Calculated properties

With BEEF-vdW, we obtain for Sc4Ir2Au (R-3m, No. 166) a cell volume per atom of 20 Å3/atom.
Calculations on Ga4NAs3 (Amm2, No. 38) with r2SCAN-L yield a cell volume per atom of 20 Å3/atom.
With HSE06+D3, we obtain for NO2 (Im-3, No. 204) (remark: doubtful: two programs disagree under rVV10) a cell volume per atom of 13 Å3/atom. In experiments on it, the volume is 12.94 Å³/atom (100 K, diffraction).
Calculations on L21 Fe2MnGa with HSE12s (remark: not the ground state; doubtful) yield a cell volume per atom of 15 Å3/atom.
With HSE06 hybrid DFT, we obtain for RbZnSb (F-43m, No. 216) a cell volume per atom of 31 Å3/atom.
With DFT-LDA, we obtain for ordered Ba0.2Ca0.8O (C2/m, No. 12) a cell volume per atom of 14 Å3/atom.
Calculations on Ga2AlNP2 (Imm2, No. 44) (under 8 GPa pressure) with GGA-PBEsol yield a cell volume per atom of 16 Å3/atom.
With HSE06 hybrid DFT, we obtain for gamma-Ni2SiO4 a cell volume per atom of 9 Å3/atom. Experiment gives it a volume of 9.30 Å³/atom (296 K, diffraction).
Calculations on ordered Mg0.5Zn0.5Te (P-4m2, No. 115) (+0.5% isotropic strain within the (100) plane) with PET-OMat-S (machine-learned potential) yield a cell volume per atom of 32 Å3/atom.
Calculations on PtAl6Ge2 (P-62m, No. 189) with GGA-PBEsol yield a cell volume per atom of 17 Å3/atom.
Calculations on InAlO3 (P63/mmc, No. 194) with GGA-PBEsol yield a cell volume per atom of 11 Å3/atom.
With BEEF-vdW, we obtain for WSnS2Se2 (P-6m2, No. 187) (remark: doubtful: it relaxed to a cell whose proportions differ from the given one's by over 8%) a cell volume per atom of 23 Å3/atom.
Calculations on Zr2Ta2Cu (I4/mmm, No. 139) with PET-OMAD-S (machine-learned potential) yield a cell volume per atom of 18 Å3/atom.
Calculations on GaAl2NP2 (Imm2, No. 44) (under 6 GPa pressure) with PBEsol+D3(BJ) yield a cell volume per atom of 16 Å3/atom.
With GGA-PBEsol, we obtain for HfPtCuSi2 (I-4m2) a cell volume per atom of 15 Å3/atom.
With GGA-PBEsol, we obtain for ordered AuBr0.25Cl0.75 (Amm2, No. 38) a cell volume per atom of 27 Å3/atom.
Calculations on BaPdGa (P-6m2, No. 187) with r2SCAN meta-GGA yield a cell volume per atom of 27 Å3/atom.
With rigid-ion Morse (force field), we obtain for MgZn3Ge2O8 (Cm, No. 8) a cell volume per atom of 10 Å3/atom.
Calculations on Co2AlSi (Fm-3m, No. 225) (+1.6% isotropic strain within the (110) plane) with HSE06 hybrid DFT yield a cell volume per atom of 11 Å3/atom.
Calculations on K3Cd2Cl7 (I4/mmm, No. 139) with GGA-PBEsol yield a cell volume per atom of 28 Å3/atom.
With DFT-LDA, we obtain for Ta2WTi (Fm-3m, No. 225) a cell volume per atom of 16 Å3/atom.
Calculations on zinc-blende CdS (F-43m) (+2.4% uniaxial strain along [111]) with r2SCAN meta-GGA yield a cell volume per atom of 26 Å3/atom. In experiments on unstrained CdS (F-43m), the volume is 24.81 Å³/atom (diffraction).
With HSE06 hybrid DFT, we obtain for SrSn2As2 (C2/m, No. 12) a cell volume per atom of 28 Å3/atom. Experiment gives SrSn2As2 (R3m) a volume of 27.27 Å³/atom (diffraction).
Calculations on CaPtSiGe2 (I4mm, No. 107) (+2.4% isotropic strain within the (110) plane) with HSE06 hybrid DFT yield a cell volume per atom of 19 Å3/atom.